First-principles data

Ag₄Sn in No. 87
functional: DFT-PBEsol
atomic volume: 17.8 Å³/atom

InPd4BiSb2 in Imm2
functional: DFT (r2SCAN)
atomic volume: 20.9 Å³/atom

BaSrCa₂Zn₄Sn₄ in No. 12
functional: vdW-DF3-opt1
atomic volume: 25.8 Å³/atom

Ga₂Al₂TeSe₅ in No. 1
functional: DFT (r2SCAN)
atomic volume: 26.2 Å³/atom

Y₃CBi in No. 127
functional: DFT (r2SCAN)
atomic volume: 23.7 Å³/atom

LaRuNiAs2 in P4/nmm
functional: DFT (r2SCAN)
atomic volume: 17.6 Å³/atom

MgSn₄ZnO₆ in No. 8
functional: rVV10
atomic volume: 18.4 Å³/atom

FrHPo in No. 38
functional: DFT (r2SCAN)
atomic volume: 39.5 Å³/atom

Sn2SiN4 in Imma
functional: AM05
atomic volume: 11.5 Å³/atom

SrCaAg in No. 107
functional: optPBE-vdW
atomic volume: 34.0 Å³/atom

Co₂Cu₂Al in No. 139
functional: DFT (r2SCAN)
remark: doubtful: it relaxed to a cell whose proportions differ from the given one's by over 8%
atomic volume: 11.7 Å³/atom

SnMoO4 in I41md
functional: DFT-PBEsol
remark: not the ground state
atomic volume: 11.7 Å³/atom

Ba₂Sr₂Zn in No. 139
functional: DFT-PBEsol
atomic volume: 44.9 Å³/atom

B1 AlN
functional: hybrid DFT (HSE06)
atomic volume: 8.2 Å³/atom
observed: AlN (P63mc): volume = 10.43 Å³/atom (diffraction)

AgCu₃ in No. 123
functional: MACE-MPA-0 (machine-learned potential)
atomic volume: 13.6 Å³/atom

AuF2 in Cmce
functional: vdW-DF3-opt2
atomic volume: 15.6 Å³/atom

Ti₇FeCo₅ in No. 8
functional: DFT (r2SCAN)
remark: doubtful
atomic volume: 13.5 Å³/atom

MgCd₇Si₄ in No. 215
functional: MS-PBEl
atomic volume: 21.9 Å³/atom

SrCa₃Ge₂ in No. 26
functional: hybrid DFT (HSE06)
atomic volume: 29.6 Å³/atom

Au₄C₆Se₅S in No. 1
functional: PET-OMAD-S (machine-learned potential)
atomic volume: 19.0 Å³/atom

In₄BiP₃ in No. 74
functional: DFT (r2SCAN)
atomic volume: 30.1 Å³/atom

HfZrSeSTe2 in C2/m
functional: rev-vdW-DF2
atomic volume: 26.5 Å³/atom

RuIrPd in P3m1
functional: PET-OMAD-S (machine-learned potential)
atomic volume: 14.0 Å³/atom

LiC2HO2 in P-1
functional: CHGNet 0.3.0+D3(BJ) (machine-learned potential)
atomic volume: 9.6 Å³/atom
observed: volume = 9.79 Å³/atom (120 K, diffraction)